[PBE+D4] P (Cmce) (remark: without LO-TO splitting): highest phonon wavenumber at q = 0 (without LO–TO splitting) = 463 cm-1; vs observed: highest zone-centre phonon 467 cm⁻¹ (orthorhombic A17 black phosphorus, Raman)
[DFT-LDA] 2H-tungsten telluride (No. 194) (remark: without LO-TO splitting): highest phonon wavenumber at q = 0 (without LO–TO splitting) = 249 cm-1
[RPBE] WZ aluminum arsenide, [11-20] axis strained uniaxially by -3.6% (remark: without LO-TO splitting): highest phonon wavenumber at q = 0 (without LO–TO splitting) = 353 cm-1; vs observed: unstrained AlAs (zinc blende, F-43m): highest zone-centre phonon 363 cm⁻¹ (Raman)
[r²SCAN] 4H-Ag (P63/mmc) (remark: without LO-TO splitting): highest phonon wavenumber at q = 0 (without LO–TO splitting) = 169 cm-1
[DFT-LDA] BaAu5 (No. 191) (remark: without LO-TO splitting): highest phonon wavenumber at q = 0 (without LO–TO splitting) = 177 cm-1
[DFT-LDA] Ge2Ga2Te5 (No. 164) (remark: without LO-TO splitting): highest phonon wavenumber at q = 0 (without LO–TO splitting) = 183 cm-1
[CHGNet 0.3.0 (machine-learned potential)] Ba2MgCrO6 (No. 123) (remark: without LO-TO splitting): highest phonon wavenumber at q = 0 (without LO–TO splitting) = 616 cm-1
[GGA-PBE] CsK3Cl4 (No. 221), under biaxial strain of -0.8% in the (001) plane (remark: without LO-TO splitting): highest phonon wavenumber at q = 0 (without LO–TO splitting) = 165 cm-1
[GGA-PBE] GaAlP2 (No. 156), [0001] axis strained uniaxially by -1.6% (remark: without LO-TO splitting): highest phonon wavenumber at q = 0 (without LO–TO splitting) = 430 cm-1
[MACE-MPA-0 (machine-learned potential)] ZrHfN2 (No. 123), constrained to the ZrTiN2 lattice (remark: without LO-TO splitting): highest phonon wavenumber at q = 0 (without LO–TO splitting) = 549 cm-1
[PET-OMAD-S (machine-learned potential)] wurtzite AlP (P63mc) (remark: without LO-TO splitting): highest phonon wavenumber at q = 0 (without LO–TO splitting) = 433 cm-1
[PW91] calcium nitride hydride (No. 164) (remark: without LO-TO splitting): highest phonon wavenumber at q = 0 (without LO–TO splitting) = 760 cm-1
[PET-OMat-S (machine-learned potential)] TaNb3P4 (No. 65) (remark: without LO-TO splitting): highest phonon wavenumber at q = 0 (without LO–TO splitting) = 384 cm-1
[PET-OMat-S (machine-learned potential)] HfTiN2 (No. 164) (remark: without LO-TO splitting): highest phonon wavenumber at q = 0 (without LO–TO splitting) = 507 cm-1
[GFN1-xTB (tight binding)] MnP-type nickel monosilicide (No. 62), [001] axis strained uniaxially by -1.2% (remark: doubtful: it relaxed to a cell whose proportions differ from the given one's by over 8%; without LO-TO splitting): highest phonon wavenumber at q = 0 (without LO–TO splitting) = 289 cm-1; vs observed: NiSi (Pnma): highest zone-centre phonon 398 cm⁻¹ (film, Raman scattering at room temperature)
[SevenNet-0 (machine-learned potential)] tungsten disulphide, 2D sheet, in-plane εxx = εyy = +1% (remark: without LO-TO splitting): highest phonon wavenumber at q = 0 (without LO–TO splitting) = 400 cm-1